Calculated properties

* L10 FeNi: DFT (r2SCAN) largest site-resolved magnetic moment 2.95 Bohr magnetons, spontaneous magnetization 1.84 T, magnitude of the spin polarisation P at the Fermi energy 55 %, min(E_non-FM) − EFM 136 meV per magnetic atom [observed: FeNi (alloy, Fm-3m): ordered moment = 2.6 μB (for Fe, neutron diffuse scattering); FeNi (Fm-3m): saturation magnetisation = 1.596 T (298 K)]
* rhombohedral BiFeO3 in R3c: r²SCAN+rVV10 largest site-resolved magnetic moment 3.74 Bohr magnetons, spontaneous magnetization 0.00 T, min(E_non-FM) − EFM -293 meV per magnetic atom [observed: ordered moment = 3.7 μB (perovskite, for Fe, neutron diffraction); BiFeO3 (rhombohedral R3c): saturation magnetisation = 0.0149 T (film, 298 K, weak ferromagnetism, maximum field 30 kOe, substrate contribution subtracted, magnetic hysteresis loop)]
* Ca16MoO48Zr15 in P-1: r²SCAN0 (remark: the magnetic order is undecided) largest site-resolved magnetic moment 1.10 Bohr magnetons, spontaneous magnetization 0.02 T
* Mn16O31Se in Cm: hybrid DFT (HSE06) (remark: the magnetic order is undecided) largest site-resolved magnetic moment 2.66 Bohr magnetons, spontaneous magnetization 0.15 T
* delafossite CuFeO2 in R-3m: DFT (r2SCAN) largest site-resolved magnetic moment 3.86 Bohr magnetons, spontaneous magnetization 0.00 T, min(E_non-FM) − EFM -34 meV per magnetic atom [observed: ordered moment = 4.4 μB (delafosite, for Fe), saturation moment per atom = 1.25 μB (delafossite, rhombohedral, powder, in a saturating field, 8 K, pulsed-field magnetization)]
* Zr5N6 in P63/mcm: DFT (r2SCAN) largest site-resolved magnetic moment 0.13 Bohr magnetons, spontaneous magnetization 0.00 T, magnitude of the spin polarisation P at the Fermi energy 0.00 %, min(E_non-FM) − EFM -12 meV per magnetic atom
* MnNi7As2 in I4/mmm: DFT (r2SCAN) largest site-resolved magnetic moment 3.68 Bohr magnetons, spontaneous magnetization 0.00 T, magnitude of the spin polarisation P at the Fermi energy 0.00 %, min(E_non-FM) − EFM -14 meV per magnetic atom
* CuO8P2V in P2_1/m: r²SCAN+U+rVV10 (remark: the magnetic order is undecided) largest site-resolved magnetic moment 0.85 Bohr magnetons, spontaneous magnetization 0.00 T, min(E_non-FM) − EFM -5 meV per magnetic atom